Calculated properties

We ran PET-OMat-S (machine-learned potential) on chromium niobium aluminum carbide (CrNb₂AlC₃) in #160 and found that its cell volume per atom is 11.3 Å³/atom.
We ran r²SCAN on intermetallic VAu₇ in #139 and found that its DOS near EF (about ±0.2 eV) is 0.431 states/eV per atom, its near-EF spin polarization is 38.23 % and its largest on-site spin moment is 2.396 Bohr magnetons.
When Cd₅OSe₄ in #119 is calculated with r²SCAN, the CBM effective mass is 0.08 mₑ.
We ran HSE12s on MnRaTeO₆ in #149 (at p = 6 GPa) and found that its theoretical band gap is 4.09 eV.
When LaNi2S4 in I41/a (no spin) is calculated with HSE06 (remark: doubtful: it relaxed to a cell whose proportions differ from the given one's by over 8%), the theoretical band gap is 0.00 eV.
When Ga4Se3S in Cm (Cm order with 50% unlike pairs) is calculated with TM (remark: doubtful: it includes the strain energy of another functional's geometry), the E_form is -0.59 eV atom⁻¹.
We ran PET-MAD-S 1.6 (machine-learned potential) on ordered ZnS₀.₅Se₀.₅ in #160 (at p = 3 GPa) and found that its cell volume per atom is 20.3 Å³/atom.
When γ-MgH₂ in #60 is calculated with TM, the cell volume per atom is 9.6 Å³/atom. Measurements on MgH2 (P42/mnm) find a volume of 10.27 Å³/atom (diffraction).
We ran OFR2 on CuGeSiP₃ in #8 and found that its DOS near EF (about ±0.4 eV) is 0.196 states/eV per atom.
We ran HSE06 on ordered In₀.₈Ga₀.₂P₀.₆As₀.₄ in #8 and found that its theoretical Eg^dir is 1.146 eV.
When strontium platinum oxide (SrPtO₃) in #182 (fixed CaPtO₃ cell) is calculated with GW (G0W0 from r2SCAN), the theoretical band gap is 4.27 eV.
We ran rev-vdW-DF2 on B2 GaRh and found that its cell volume per atom is 13.7 Å³/atom. Experiment gives it a volume of 13.55 Å³/atom (diffraction).
We ran r²SCAN on CaCePd2As2 in Pmma and found that its DOS near EF (about ±0.4 eV) is 0.557 states/eV per atom, its near-EF spin polarization is 40.34 % and its largest on-site spin moment is 0.747 Bohr magnetons.
We ran LDA on B2 UAs and found that its cell volume per atom is 19.9 Å³/atom. Experiment gives UAs (Fm-3m) a volume of 23.96 Å³/atom (diffraction).
When V5Mn4Cu in P4/mmm is calculated with MACE-MPA-0 (machine-learned potential) (remark: without LO-TO splitting), the highest Γ-point phonon frequency is 307 cm-1.
When Tl2GeClBr3 in Immm is calculated with WC, the E_form is -0.89 eV atom⁻¹.